Calculated properties

Formula; Symmetry; Case; Method; Remark; Result; experimental value
MnCo5; P4/mmm; -; hybrid DFT (HSE06); doubtful: it includes the strain energy of another functional's geometry; formation enthalpy 0.07 eV atom⁻¹; -
Y5TeSe5; C2/m; -; SevenNet-0 (machine-learned potential); -; softest optical mode frequency at q = 0 (negative if unstable) 38.26 1/cm; -
CuGePS; R3m; -; SevenNet-l3i5 (machine-learned potential); -; K0 73 GPa; -
CBiO3; R-3m; two-dimensional (2D) nanosheet, 2-layer; HISS; -; calculated minimum direct band gap 3.472 eV; -
LiCa2NTe; P4/mmm; Co substituting for Li, 1 in 6; DFT (r2SCAN); -; calculated energy gap between occupied and unoccupied states 0.000 eV; -
ZnInPS; R3m; (11-20) surface, 4.0 Å thick film; HISS; doubtful: it includes the strain energy of another functional's geometry; surface formation energy 0.48 J/m2; -
Zr3AlC2 MAX phase; -; cadmium incorporated on the zirconium sublattice (6-fold site), on 1 of 18 sublattice sites; r2SCAN+SOC; -; near-Fermi-level density of states (DOS, window half-width ≈ 0.4 eV) 0.294 states/eV per atom; -
AgCl; R3m; (11-20) surface, 6.3 Å thick film; DFT (r2SCAN); -; "⟨dNN⟩ 2.511 Å; z_max − z_min of the slab's atomic positions 4.678 Å; closest atom–atom distance 2.471 Å"; -
AuSn3Sb2; I4/mmm; magnesium incorporated on the tin sublattice (next to 4 Au and 2 Sb), on 1 of 15 sublattice sites; DFT (r2SCAN); -; "unit-cell parameter a 4.237 Å; unit-cell edge length c 17.93 Å; doped-site bond distance d_avg, averaged over the 6 nearest neighbours 3.005 Å; ΔV/V (per-atom volumes) -0.185 %"; -
Ti4FeRh; P4/mmm; (101) surface, 5.7 Å thick film; PET-OMat-S (machine-learned potential); -; surface formation energy 2.03 J/m2; -
Pb4Sn3S7; Imm2; neutral tin antisite on the sulfur site (site 3 of 7), pure-element reservoirs, 28-atom supercell; DFT (PBEsol); -; formation energy 2.45 eV; -
ScNbBi; Fmmm; -; DFT (r2SCAN); -; "unit-cell parameter a 5.904 Å; cell parameter along the b axis 5.905 Å; unit-cell edge length c 15.38 Å; calculated density 8.595 g/cc; ⟨dNN⟩ 2.961 Å; avg. distance from Bi to its 9 NNs 2.999 Å"; -
KThCuS3; Cmcm; neutral copper antisite on the sulfur site (5-fold site), 36 atoms per supercell; hybrid DFT (HSE06); -; "calculated largest energy gap near the Fermi level 1.591 eV; calculated energy gap between occupied and unoccupied states 0.799 eV; total spin moment ms of the cell 1 μB; largest on-site spin moment 0.087 μB"; undoped KThCuS3 (Cmcm): optical gap = 2.95 eV (at an unstated temperature, by optical spectroscopy)
SrIr4Ga2Ge4; I-42m; (001) surface, 4.5 Å thick film; DFT (PBEsol); -; workfunction 4.83 eV; -
Ga5Al3As2Sb6; Pm; neutral Sb vacancy (site 6 of 6), 32-atom cell, from the pure elements; DFT (r2SCAN); -; formation energy 3.16 eV; -
FeIr4ZnGa2; P4/mmm; neutral Fe-on-Ir antisite, 32-atom cell; DFT (r2SCAN); -; "mean outward NN displacement Δr around the defect -0.019 Å; largest host-atom relaxation distance 0.078 Å"; -